Formula & Space group & Functional & Remark & Result & observed \\
\hline
NaI·2H$_2$O & P$\bar{1}$ & r2SCAN+rVV10 & - & dE_g/dP 164 meV/GPa; theoretical dE_g/d ln V -2.79 eV; theoretical rate of change of the minimum vertical gap with the natural logarithm of volume -2.54 eV; B 17.0 GPa & - \\
C$_3$H$_{10}$CuO$_8$ & P$\bar{1}$ & r2SCAN+rVV10 & - & dE_g/dP -48.0 meV/GPa; theoretical dE_g/d ln V 1.25 eV; theoretical rate of change of the minimum vertical gap with the natural logarithm of volume 1.18 eV; normalized volume derivative of the magnetic moment, (V/M)(dM/dV) 0.05; B 25.9 GPa & - \\
SmPS & Pnma & r2SCAN & 4f levels left out & dE_g/dP 19.3 meV/GPa; theoretical dE_g/d ln V -1.61 eV; theoretical rate of change of the minimum vertical gap with the natural logarithm of volume 1.23 eV; B 83.4 GPa & - \\
Ba2Ni2ClF7 & P21/m & r2SCAN+U & - & dE_g/dP 12.8 meV/GPa; theoretical dE_g/d ln V -0.85 eV; theoretical rate of change of the minimum vertical gap with the natural logarithm of volume -1.29 eV; normalized volume derivative of the magnetic moment, (V/M)(dM/dV) 0.02; B 66.7 GPa & - \\
cobalt tetrafluoroborate & C2/c & r2SCAN+U+rVV10 & - & dE_g/dP 50.0 meV/GPa; theoretical dE_g/d ln V -0.61 eV; theoretical rate of change of the minimum vertical gap with the natural logarithm of volume -0.57 eV; normalized volume derivative of the magnetic moment, (V/M)(dM/dV) 0.00; B 12.3 GPa & - \\
Ag$_4$TeO$_5$ & I4/m & r2SCAN & - & dE_g/dP -20.8 meV/GPa; theoretical dE_g/d ln V 1.79 eV; theoretical rate of change of the minimum vertical gap with the natural logarithm of volume 0.47 eV; B 86.4 GPa & - \\
Zn$_2$GaV$_3$O$_8$ & R$\bar{3}$ & r2SCAN+U & - & dE_g/dP -9.1 meV/GPa; theoretical dE_g/d ln V 1.73 eV; theoretical rate of change of the minimum vertical gap with the natural logarithm of volume 1.37 eV; normalized volume derivative of the magnetic moment, (V/M)(dM/dV) 0.13; B 191 GPa & - \\
stannous phosphate & P2$_1$/c & r2SCAN & - & dE_g/dP -200 meV/GPa; theoretical dE_g/d ln V 2.94 eV; theoretical rate of change of the minimum vertical gap with the natural logarithm of volume 3.13 eV; B 14.7 GPa & - \\
C24H24CuN6O8S2 & P-1 & r2SCAN+rVV10 & - & dE_g/dP 13.6 meV/GPa; theoretical dE_g/d ln V -0.29 eV; theoretical rate of change of the minimum vertical gap with the natural logarithm of volume -0.82 eV; B 21.5 GPa & - \\
C$_{13}$H$_{22}$SSi$_2$ & P$\bar{1}$ & r2SCAN+rVV10 & - & dE_g/dP -119 meV/GPa; theoretical dE_g/d ln V 0.88 eV; theoretical rate of change of the minimum vertical gap with the natural logarithm of volume 0.74 eV; B 7.4 GPa & - \\
C$_{10}$H$_9$CuN$_3$O$_6$PV & P$\bar{1}$ & r2SCAN+rVV10 & - & dE_g/dP -63.8 meV/GPa; theoretical dE_g/d ln V 1.07 eV; theoretical rate of change of the minimum vertical gap with the natural logarithm of volume 1.08 eV; B 16.8 GPa & - \\
OsC$_3$O$_3$I$_2$ & C2/m & r2SCAN+rVV10 & - & dE_g/dP -65.1 meV/GPa; theoretical dE_g/d ln V 0.68 eV; theoretical rate of change of the minimum vertical gap with the natural logarithm of volume 0.81 eV; B 10.5 GPa & - \\
LiAcNH & P4/nmm & r2SCAN & - & dE_g/dP -30.4 meV/GPa; theoretical dE_g/d ln V 2.09 eV; theoretical rate of change of the minimum vertical gap with the natural logarithm of volume 0.62 eV; B 68.8 GPa & - \\
C16H12 & P21/c & r2SCAN+rVV10 & - & dE_g/dP -74.0 meV/GPa; theoretical dE_g/d ln V 0.86 eV; theoretical rate of change of the minimum vertical gap with the natural logarithm of volume 0.51 eV; B 11.6 GPa & - \\
calcium thiogallate & Cccm & r2SCAN & - & dE_g/dP -3.4 meV/GPa; theoretical dE_g/d ln V 0.14 eV; theoretical rate of change of the minimum vertical gap with the natural logarithm of volume -0.59 eV; B 41.9 GPa & - \\
Ag$_3$Mg$_2$(PO$_4$)$_3$ & C2/c & r2SCAN & - & dE_g/dP 7.6 meV/GPa; theoretical dE_g/d ln V -0.87 eV; theoretical rate of change of the minimum vertical gap with the natural logarithm of volume -0.89 eV; normalized volume derivative of the magnetic moment, (V/M)(dM/dV) -0.81; B 114 GPa & - \\
C$_{16}$H$_{18}$N$_2$O$_9$ & P1 & r2SCAN+rVV10 & - & dE_g/dP -282 meV/GPa; theoretical dE_g/d ln V 4.07 eV; theoretical rate of change of the minimum vertical gap with the natural logarithm of volume 3.18 eV; B 14.5 GPa & - \\
niobium dioxide & I4$_1$/a & r2SCAN & - & dE_g/dP -2.3 meV/GPa; theoretical dE_g/d ln V 0.53 eV; theoretical rate of change of the minimum vertical gap with the natural logarithm of volume 1.40 eV; B 229 GPa & NbO2 (distorted rutile (alpha), I41/a): bulk modulus = 230 GPa (powder, equation of state from x-ray diffraction) \\
GaCr$_3$Se$_5$ & C2/m & r2SCAN & - & dE_g/dP 36.2 meV/GPa; theoretical dE_g/d ln V -1.31 eV; theoretical rate of change of the minimum vertical gap with the natural logarithm of volume -0.55 eV; normalized volume derivative of the magnetic moment, (V/M)(dM/dV) 0.32; B 36.2 GPa & - \\
C$_{10}$H$_{30}$N$_4$NiO$_6$ & P$\bar{1}$ & r2SCAN+rVV10 & - & dE_g/dP -65.8 meV/GPa; theoretical dE_g/d ln V 0.98 eV; theoretical rate of change of the minimum vertical gap with the natural logarithm of volume 0.39 eV; B 14.9 GPa & - \\
Ba$_2$MgC$_6$O$_6$N$_6$ & R$\bar{3}$ & r2SCAN & - & dE_g/dP -0.7 meV/GPa; theoretical dE_g/d ln V 0.05 eV; theoretical rate of change of the minimum vertical gap with the natural logarithm of volume 0.05 eV; B 64.6 GPa & - \\
AgCu$_2$TaSe$_4$ & P$\bar{4}$2m & r2SCAN+rVV10 & - & dE_g/dP -30.0 meV/GPa; theoretical dE_g/d ln V 1.02 eV; theoretical rate of change of the minimum vertical gap with the natural logarithm of volume 1.17 eV; B 34.1 GPa & - \\
La2(SO4)3 & C2/c & r2SCAN & - & dE_g/dP 130 meV/GPa; theoretical dE_g/d ln V -6.73 eV; B 51.7 GPa & - \\
strontium hydroxide bromide & C2/m & r2SCAN & - & dE_g/dP 105 meV/GPa; theoretical dE_g/d ln V -2.91 eV; theoretical rate of change of the minimum vertical gap with the natural logarithm of volume -3.02 eV; B 27.8 GPa & - \\
CsMo$_2$O$_2$(PO$_4$)(P$_2$O$_7$) & P2/c & r2SCAN+U & - & dE_g/dP 64.5 meV/GPa; theoretical dE_g/d ln V -1.06 eV; theoretical rate of change of the minimum vertical gap with the natural logarithm of volume -0.92 eV; normalized volume derivative of the magnetic moment, (V/M)(dM/dV) 0.01; B 16.4 GPa & - \\
lutetium calcium oxyborate & Cm & r2SCAN & - & dE_g/dP 52.0 meV/GPa; theoretical dE_g/d ln V -5.83 eV; theoretical rate of change of the minimum vertical gap with the natural logarithm of volume -5.83 eV; B 112 GPa & - \\
Ag$_6$SeSF$_2$ & P1 & r2SCAN & - & dE_g/dP -28.3 meV/GPa; theoretical dE_g/d ln V 1.23 eV; theoretical rate of change of the minimum vertical gap with the natural logarithm of volume -0.19 eV; B 43.3 GPa & - \\
silver chromium disulfide & R3m & r2SCAN & - & dE_g/dP 2.0 meV/GPa; theoretical dE_g/d ln V -0.16 eV; theoretical rate of change of the minimum vertical gap with the natural logarithm of volume -0.18 eV; normalized volume derivative of the magnetic moment, (V/M)(dM/dV) 0.45; B 83.1 GPa & - \\
nowackiite (Cu$_6$Zn$_3$As$_4$S$_{12}$) & - & r2SCAN & - & dE_g/dP 17.9 meV/GPa; theoretical dE_g/d ln V -1.24 eV; theoretical rate of change of the minimum vertical gap with the natural logarithm of volume -3.46 eV; B 69.2 GPa & - \\
Y3Ag3HfTe8 & R-3m & r2SCAN+rVV10 & - & dE_g/dP -58.2 meV/GPa; theoretical dE_g/d ln V 2.75 eV; theoretical rate of change of the minimum vertical gap with the natural logarithm of volume 2.50 eV; B 47.3 GPa & - \\
LiBa$_2$GaS$_4$ & P2$_1$/m & r2SCAN+rVV10 & - & dE_g/dP -64.0 meV/GPa; theoretical dE_g/d ln V 3.00 eV; theoretical rate of change of the minimum vertical gap with the natural logarithm of volume 4.06 eV; B 46.9 GPa & - \\
C$_{28}$H$_{24}$CoN$_{18}$ & P$\bar{1}$ & r2SCAN+rVV10 & - & dE_g/dP -24.1 meV/GPa; theoretical dE_g/d ln V 0.36 eV; theoretical rate of change of the minimum vertical gap with the natural logarithm of volume 0.37 eV; B 15.1 GPa & - \\